## MgCu2Zn4 (space group R-3m), (0001) surface, 18.5 Å film
LDA results
calculated band gap: 0.00 eV

## CoVO4 (space group C2/m), (100) facet, 16.6 Å film
HSE06 results
calculated band gap: 2.96 eV

## KZnP (space group P6_3/mmc), (11-20) facet, 4.0 Å film
r²SCAN results
calculated band gap: 1.80 eV

## BaZnAl3 (space group I-4m2)
HSE06 results
calculated band gap: 0.00 eV

## K2SnI6 (space group P2_1/c)
WC results
calculated band gap: 0.88 eV

## Cd4HgO5 (space group I4/m), (001) facet, 4.7 Å film
HSE06 results
remark: doubtful
calculated band gap: 0.69 eV

## Ca6HfSe2S6 (space group Fm-3m)
r²SCAN0 results
calculated band gap: 4.22 eV

## Fe8Co2Pd4CuNi (space group I4/mmm)
PBEsol results
calculated band gap: 0.00 eV

## PoSbBr (space group P3m1), ultrathin sheet, 3 layers
rVV10 results
calculated band gap: 0.00 eV

## CaV2Ga4 (space group I4/mmm), (101) surface, 12.1 Å film
PBEsol results
calculated band gap: 0.00 eV

## CuSnSb (space group F-43m), (110) facet, 6.9 Å film
HSE06 results
calculated band gap: 0.00 eV

## Cd4STe3 (space group Cm)
HSE06 results
calculated band gap: 1.14 eV

## Nb4C2SiGe (space group P-6m2), (11-20) surface, 8.0 Å film
HSE06 results
calculated band gap: 0.00 eV

## CaScSb (space group I4/mmm), (001) facet, 16.0 Å film
LDA results
calculated band gap: 0.00 eV

## TaTcIrAl (space group F-43m)
HSE12s results
remark: doubtful
calculated band gap: 0.32 eV

## Ag2In5Sn (space group Cm), (010) facet, 4.8 Å film
HSE06 results
calculated band gap: 0.00 eV

## Rh2AgSn4 (space group R-3m), (10-11) facet, 7.3 Å film
PBEsol+DMFT results
calculated band gap: 0.00 eV

## ZnCN2 (space group R-3m), (10-10) facet, 9.3 Å film
PBEsol results
calculated band gap: 0.81 eV
expt.: bulk ZnCN2 (I-42d): band gap 4.32 eV (indirect gap)

## Cs2TiF6 (space group Fm-3m)
HISS+SOC results
calculated band gap: 8.43 eV

## Ti5NbZn6 (space group Immm)
r²SCAN results
calculated band gap: 0.00 eV

## Mg3Ge2 (space group P4_32_12), (100) facet, 10.6 Å film
HSE06 results
calculated band gap: 0.00 eV

## Sr3AuIn3Ge2 (space group P-62m), (10-10) facet, 13.0 Å film
PBEsol results
calculated band gap: 0.00 eV

## MnPd10 (space group C2/m)
PBEsol results
calculated band gap: 0.00 eV

## double perovskite Sr2CuWO6
HSE06 results
calculated band gap: 2.92 eV